Simulation summary

Calculations on CaY2Se4 (space group I-42d) with r²SCAN+rVV10 yield a formation energy of -2.20 eV/atom.
Calculations on AlInNa2Te4 (space group I-42m) with r²SCAN+rVV10 yield a formation energy of -0.77 eV/atom.
In experiments on AlK3F6 (I41/a), the formation enthalpy is -3330 kJ/mol (298 K, thermochemical tables). Calculations on AlK3F6 (space group Fm-3m) with r2SCAN meta-GGA yield a formation energy of -3.42 eV/atom.
With r2SCAN meta-GGA, we obtain for Cd2PtLa (space group Cmcm) a formation energy of -0.76 eV/atom.
Calculations on Ca2NaN (space group R-3m) with r2SCAN meta-GGA yield a formation energy of -0.66 eV/atom.
Calculations on AlRh4LiGe2 (space group R-3m) with r2SCAN meta-GGA yield a formation energy of -0.73 eV/atom.
With GGA-PBEsol, we obtain for Li4(BH4)Cl3 (space group P31c) a formation energy of -1.10 eV/atom.
With r²SCAN+D4, we obtain for HCl (space group P63/m) a formation energy of -0.60 eV/atom.